Simulation summary

1. Ge1 Si13 in R3m, rhombohedral, +1% biaxial strain parallel to (0001): PET-OMAD-S (machine-learned potential) volume 20.5 Å³/atom
2. ordered In0.5Al0.5N in P3m1, trigonal, +2% uniaxial deformation along [0001]: WC volume 13.0 Å³/atom
3. C1 Ge1 Sn2 in P-6m2, hexagonal: r²SCAN+rVV10 volume 20.7 Å³/atom
4. B2NP in Cmm2, at 6 GPa: PET-OMAD-S+D3(BJ) (machine-learned potential) volume 10.6 Å³/atom
5. In1 La1 N2 in P4/mmm, tetragonal: PBEsol+D3(BJ) volume 15.3 Å³/atom
6. In1 Te1 in R3m, rhombohedral, under 1.5 GPa: optB86b-vdW volume 33.9 Å³/atom; vs expt.: In1 Te1 (Fm-3m) at ambient pressure: volume 29.22 Å³/atom (diffraction)
7. Dy2 Ir1 Ni1 in Fm-3m, cubic, +0.5% uniaxial deformation along [001]: PBEsol volume 18.6 Å³/atom
8. Fe2 Mn1 Ni9 in P4/mmm, tetragonal, +2.25% biaxial strain parallel to (001): PBEsol volume 10.9 Å³/atom
9. Bi1 K1 Li6 O6 in R-3m, rhombohedral: PBE+D4 volume 11.0 Å³/atom; vs expt.: volume 10.65 Å³/atom (293 K, diffraction)
10. ordered GaP0.75As0.25 in R3m, rhombohedral: PBEsol volume 20.7 Å³/atom
11. Cd3 Sc1 in Fm-3m, cubic, under 3 GPa: r²SCAN volume 20.1 Å³/atom; vs expt.: Cd3 Sc1 (P63/mmc) at ambient pressure: volume 21.05 Å³/atom (diffraction)
12. ordered Nb0.5Ta0.5Mo in Fm-3m, cubic: PET-OMat-S (machine-learned potential) volume 16.9 Å³/atom
13. As5 Co8 Pr1 in Pmmn, orthorhombic: PBE volume 13.9 Å³/atom
14. Bi2 Co1 In2 Ni1 in R3m, rhombohedral, +0.75% uniaxial deformation along [0001]: PBE volume 22.4 Å³/atom
15. Al3 Ga2 In1 P6 in Cm, monoclinic: GFN1-xTB (tight binding) volume 22.4 Å³/atom
16. La1 Sb1 Te3 in P21/m, monoclinic: MACE-MPA-0 (machine-learned potential) volume 33.8 Å³/atom
17. monoclinic Cu2GeS3 in Cc, monoclinic: PET-OMat-S+D3(BJ) (machine-learned potential) volume 18.0 Å³/atom
18. Li2BaSrH6 in P4/mmm: PET-OMat-S (machine-learned potential) volume 12.0 Å³/atom
19. ordered GaTe0.5Se0.25S0.25 in P3m1, trigonal: PET-OMat-S+D3(BJ) (machine-learned potential) volume 26.4 Å³/atom
20. As1 B3 Sb2 in Imm2, orthorhombic, +0.75% biaxial strain parallel to (001): PBEsol volume 16.6 Å³/atom
21. Hf1 Mo1 S2 Te2 in P3m1, trigonal, +0.8% biaxial strain parallel to (0001): rev-vdW-DF2 volume 23.5 Å³/atom
22. O6 Pb2 Si1 Zr1 in P4mm, tetragonal: PBEsol volume 12.4 Å³/atom
23. wurtzite GaAs in P63mc, hexagonal: GFN1-xTB (tight binding) volume 24.1 Å³/atom; vs expt.: GaAs (F-43m): volume 22.59 Å³/atom (diffraction)
24. Se1 V1 in Cmcm, orthorhombic: RPBE volume 19.2 Å³/atom; vs expt.: Se1 V1 (P63/mmc): volume 16.59 Å³/atom (diffraction)
25. Mo1 N2 Nb1 in Pmm2, orthorhombic: PBE volume 10.5 Å³/atom
26. ordered Hf0.25Zr0.75O2 in Pmm2, orthorhombic, +0.8% biaxial strain parallel to (100): PET-MAD-S 1.6+D3(BJ) (machine-learned potential) volume 11.3 Å³/atom
27. Ag8S in F-43m: GFN1-xTB (tight binding) volume 21.0 Å³/atom
28. In4AlGa3P6As2 in Pm: PBE volume 24.3 Å³/atom
29. Al3 Ga1 In2 N6 in Cm, monoclinic: PBEsol volume 12.1 Å³/atom
30. Cu1 Sn1 in P6/mmm, hexagonal, +2.4% biaxial strain parallel to (0001): PBEsol volume 19.0 Å³/atom; vs expt.: unstrained Cu1 Sn1 (P63/mmc): volume 19.33 Å³/atom (diffraction)
31. ordered Rb0.5K0.5CuO2 in Amm2, orthorhombic, -0.8% biaxial strain parallel to (001): PBEsol volume 18.2 Å³/atom
32. FePtGe2 in P21, -2.4% biaxial strain in the (001) plane: PET-OMat-S (machine-learned potential) volume 14.6 Å³/atom